Computed values

1. Li<sub>2</sub>HCl (space group R-3m): PET-OMat-S+D3(BJ) (machine-learned potential) E<sub>form</sub> -1.20 eV per atom
2. Zn<sub>2</sub>Hg<sub>2</sub>Cd<sub>3</sub>S<sub>7</sub> (space group R3m): PBEsol E<sub>form</sub> -0.54 eV per atom
3. scheelite-type yttrium orthotantalate: r2SCAN E<sub>form</sub> -3.59 eV per atom; vs experiment: YTaO4 (M' monoclinic, P2/c): formation enthalpy = -2067 kJ/mol (powder, 298 K, oxide melt solution calorimetry with literature oxide enthalpies)
4. hafnium orthosilicate (HfSiO<sub>4</sub>) (space group I4<sub>1</sub>md): PBEsol E<sub>form</sub> -3.07 eV per atom; vs experiment: HfSiO4 (hafnon (zircon structure), I41/amd): formation enthalpy = -2050.6 kJ/mol, or -3.5422 eV/atom (298 K, drop solution calorimetry)
5. Ni<sub>2</sub>Nb<sub>3</sub> (space group I4/mmm): OFR2 (remark: doubtful: it includes the strain energy of another functional's geometry) E<sub>form</sub> -0.11 eV per atom
6. VTc (space group Pm-3m): r2SCAN E<sub>form</sub> -0.45 eV per atom
7. Ga<sub>3</sub>CoZr<sub>2</sub> (space group P6<sub>3</sub>/mmc): HSE06 (remark: doubtful: it includes the strain energy of another functional's geometry) E<sub>form</sub> -0.45 eV per atom
8. Rb3Cd2Cl7 (space group I4/mmm): SevenNet-l3i5 (machine-learned potential) E<sub>form</sub> -1.58 eV per atom